Calculated properties

| crystal | space group | theory | result | experiment |
|---|---|---|---|---|
| bismuth sodium titanate | R3 | r²SCANh | computed lowest direct bandgap 4.05 eV; computed energy gap including spin-orbit interaction 3.69 eV; mass density 6.04 g/cm^3; formation energy ΔEcp relative to the most competing phases 13 meV per atom | Bi0.5Na0.5TiO3 (rhombohedral perovskite, R3c): band gap = 3.3 eV; Na0.5Bi0.5TiO3 (alloy, R3c): optical gap = 3.03 eV (ceramic, direct-gap Tauc extrapolation, UV-visible Tauc plot); Na0.5Bi0.5TiO3 (alloy, rhombohedral perovskite, R3c): density = 6.01 g/cm³ (ceramic, X-ray density, powder XRD Rietveld) |
| MnZnAl₂Sb₂Te₂ | R3m | HSE | computed lowest direct bandgap 1.87 eV | - |
| AlSeBr | R3m | HSE06+D3 | computed lowest direct bandgap 3.86 eV; computed energy gap including spin-orbit interaction 3.65 eV; mass density 3.90 g/cm^3; formation energy ΔEcp relative to the most competing phases 14 meV per atom | AlSeBr (monoclinic, P21/m): density = 2.98 g/cm³ |
| ReOs₂GaGe₄ | P4̄n2 | HSE | computed lowest direct bandgap 1.63 eV | - |
| antimony(V) sulfide | P2₁ | HSE | computed lowest direct bandgap 2.63 eV | - |
| Bi₂As₂O₅S | P1̄ | r²SCAN+D4 | computed lowest direct bandgap 2.37 eV | - |
| gold(I) sulfide | Pn3̄m | HSE | computed lowest direct bandgap 2.81 eV | - |
| Ba₂Sn₃O₈ | C2/m | HSE | computed lowest direct bandgap 4.40 eV; computed energy gap including spin-orbit interaction 3.87 eV | - |
| LaInN2 | R-3m | HSE | computed lowest direct bandgap 2.68 eV | - |
| K₃(O₂)Br | P4/mmm | HSE | computed lowest direct bandgap 3.44 eV | - |
| KCoMn2O6 | P-31m | r²SCAN+U | computed lowest direct bandgap 2.71 eV | - |
| BaSr₂V₂O₈ | R3̄m | HSE | computed lowest direct bandgap 5.48 eV | - |
| Li2AgTaTe4 | P-42m | HSE | computed lowest direct bandgap 2.34 eV | - |
| orthorhombic zinc germanium nitride | Pna2₁ | HSE | computed lowest direct bandgap 3.25 eV; computed energy gap including spin-orbit interaction 3.25 eV | band gap = 3.4 eV (vapor-liquid-solid grown, photoluminescence), band gap = 3.2 eV (powder, diffuse reflectance at room temperature) |
| cubic GeTe | Fm-3m | r²SCANh | computed lowest direct bandgap 0.40 eV; mass density 6.27 g/cm^3; formation energy ΔEcp relative to the most competing phases 81 meV per atom | density = 6.16 g/cm³ (cubic, 298 K) |
| MgAl₂SnP₄ | I4̄ | r²SCAN | computed lowest direct bandgap 1.79 eV | - |
| Ru₄Os₅Ga₃Al₃Si₉ | P1̄ | HSE | computed lowest direct bandgap 0.80 eV | - |
| Pd3SnO8 | P2/m | HSE | computed lowest direct bandgap 2.11 eV | - |
| silica | C2/m | HSE | computed lowest direct bandgap 8.48 eV | SiO2 (P42/mnm): optical gap = 8.75 eV (single crystal, 290 K, optical absorption threshold) |
| ScTi(BO₃)₂ | P1̄ | HSE | computed lowest direct bandgap 2.96 eV; mass density 3.60 g/cm^3; formation energy ΔEcp relative to the most competing phases -9 meV per atom | - |
| CsGdS2 | P63/mmc | HSE | computed lowest direct bandgap 3.12 eV | - |
| RbAuO₂ | Pmmm | HSE | computed lowest direct bandgap 3.35 eV | - |
| Ag2Mg5Cd3I18 | P321 | HSE | computed lowest direct bandgap 2.88 eV | - |
| Li₃O₂ | P6₃/mmc | HSE | computed lowest direct bandgap 2.58 eV | - |
| TlCu₃O₂ | C2/m | r²SCAN+U | computed lowest direct bandgap 1.05 eV | - |
| Na₂YScSeS₃ | R3m | HSE | computed lowest direct bandgap 3.31 eV | - |
| CaHf₄TiCo₄NiSb₆ | P3m1 | HSE | computed lowest direct bandgap 0.80 eV | - |
| 8H-silicon carbide | - | HSE | computed lowest direct bandgap 3.85 eV | SiC (3C, F-43m): smallest direct gap = 6.0 eV (298 K) |
| Al₂SnTe | I4̄2d | HSE06+D3 | computed lowest direct bandgap 1.67 eV; mass density 4.30 g/cm^3; formation energy ΔEcp relative to the most competing phases 109 meV per atom | - |
| YAl₃C₃ | P6₃/mmc | HSE | computed lowest direct bandgap 1.71 eV; mass density 3.93 g/cm^3; formation energy ΔEcp relative to the most competing phases -85 meV per atom | - |
| Mg₆TiO₈ | Fm3̄m | HSE | computed lowest direct bandgap 5.59 eV; mass density 3.57 g/cm^3; formation energy ΔEcp relative to the most competing phases 29 meV per atom | - |
| CH | P6₃/mmc | r²SCAN+rVV10 | computed lowest direct bandgap 3.45 eV | - |